Simulation summary

Formula, Symmetry, Theory, Mean atomic volume [Å^3/atom], experimental value
BiTeI, Pnma, r2SCAN+rVV10, 37.8, -
CsSrAs, P-62m, r2SCAN+rVV10, 37.3, -
TiTcRuSb (titanium technetium ruthenium antimonide), P4/nmm, r2SCAN+rVV10, 15.3, -
Au2PbP2 (gold lead phosphide), Cmcm, r2SCAN+rVV10, 20.8, volume = 20.64 Å³/atom (diffraction)
USc2O5F2, P4/mmm, r2SCAN meta-GGA, 15.8, -
BeKBr2Cl, C2/m, r2SCAN+rVV10, 27.6, -
TlNbI6 (thallium niobium iodide), R-3, r2SCAN+rVV10, 40.3, -
Th-Au-Bi compound ThAuBi, P-6m2, r2SCAN+rVV10, 26.4, -
Zr2SbN, P6_3/mmc, r2SCAN+rVV10, 17.3, -
BiInF6 (bismuth indium fluoride), R-3, r2SCAN+rVV10, 15.6, -
K2Pd3S4 (potassium palladium sulfide), Fddd, r2SCAN meta-GGA, 23.5, -
Ta3Te2 (tantalum telluride), I4/mmm, DFT-LDA, 21.4, -
NaSmTiO4, P4/nmm, r2SCAN meta-GGA, 12.7, -
Li2MoO3(TeO3), P-3, r2SCAN+rVV10, 12.1, "Li2MoO3(TeO3) (P21/c): volume = 12.17 Å³/atom (293 K, diffraction)"
AgCO2, P21/c, r2SCAN+D4, 11.8, "volume = 12.44 Å³/atom (300 K, diffraction)"
rubidium indium diselenide (RbInSe2), I4/mcm, r2SCAN+rVV10, 29.9, RbInSe2 (C2/c): volume = 32.77 Å³/atom (diffraction)